First-principles data

With HSE06 with spin-orbit coupling, we obtain for NaPb₂BiSe₂S₂ (space group R3̄m) a computed energy band gap of 0.64 eV.

Calculations on FeB4O7 (space group Cmcm) with r2SCAN+U yield a computed energy band gap of 3.21 eV.

With DD-RSH-CAM with spin-orbit coupling, we obtain for Sc₂GeSe₄ (space group Fd3̄m) a computed energy band gap of 1.23 eV.

With r2SCAN+rVV10, we obtain for stibioclaudetite (SbAsO₃) (space group P2₁/c) a computed energy band gap of 3.78 eV.

Calculations on AuO₂ (space group P4₂/mnm) with r2SCAN+rVV10 yield a computed energy band gap of 0.00 eV.

With DFT (r2SCAN), we obtain for W₂B (space group I4/mcm) a computed energy band gap of 0.00 eV. Experiment gives W2B (I4/mcm) a band gap of 0 eV (a metal, no gap).

Calculations on Pt2SbTe3 (space group P-1) with DFT (r2SCAN) yield a computed energy band gap of 0.00 eV.

Calculations on Zn₃BeTe₄ (space group I4̄2m) with hybrid DFT (HSE06) yield a computed energy band gap of 2.79 eV.

With DFT (r2SCAN), we obtain for Hf₁₂AgC₈S₈ (space group R3̄m) a computed energy band gap of 0.00 eV.

Calculations on GdAg₁₅Al₇[BO₃(OH)](BO₄)₇ (space group P1) with hybrid DFT (HSE06) yield a computed energy band gap of 2.39 eV.

With hybrid DFT (HSE06), we obtain for W3Se10 (space group C2) a computed energy band gap of 1.87 eV.

Calculations on LaCu₃SeS₂ (space group Pnma) with HSE06+D3 yield a computed energy band gap of 1.79 eV.

Calculations on V₃MoC₃ (space group I4̄3m) with DFT (r2SCAN) yield a computed energy band gap of 0.00 eV.

Calculations on MgZnBe₂O₄ (space group Pc) with DFT (r2SCAN) yield a computed energy band gap of 4.39 eV.

With DFT (r2SCAN), we obtain for Sc3MgSb3Te (space group P4/mmm) a computed energy band gap of 0.00 eV.

With hybrid DFT (HSE06), we obtain for mcconnellite (CuCrO₂) a computed energy band gap of 3.27 eV. In the lab, it shows a band gap of 3.2 eV.